Computed values

tetragonal Li$_2$MgZnBi$_2$ (P$\bar{4}$m2, tetragonal) / PET-OMat-S (machine-learned potential) / mean atomic volume 25.4 A^3/atom
rhombohedral K$_2$CdSnBr$_6$ (R3, rhombohedral) / DFT (PBEsol) / mean atomic volume 33.5 A^3/atom
AuAlS2 (R-3m) / r²SCAN+rVV10 / mean atomic volume 19.1 A^3/atom
rhombohedral ZrSHCl (R3m, rhombohedral) / PET-OMat-S+D3(BJ) (machine-learned potential) / mean atomic volume 16.6 A^3/atom
ZrIrCuIn (F-43m) / DFT (PBEsol) / mean atomic volume 16.6 A^3/atom
tetragonal Ta$_2$Ti$_2$GeSi (P4mm, tetragonal) / hybrid DFT (HSE06) / mean atomic volume 15.8 A^3/atom
monoclinic HgS (C2, monoclinic) / DFT (LDA) / mean atomic volume 22.0 A^3/atom [observed: HgS (F-43m): volume = 25.05 Å³/atom (diffraction)]
trigonal Sn$_6$SiC (P3m1, trigonal), (0001) biaxial strain, ε = +0.75% / BEEF-vdW / mean atomic volume 30.3 A^3/atom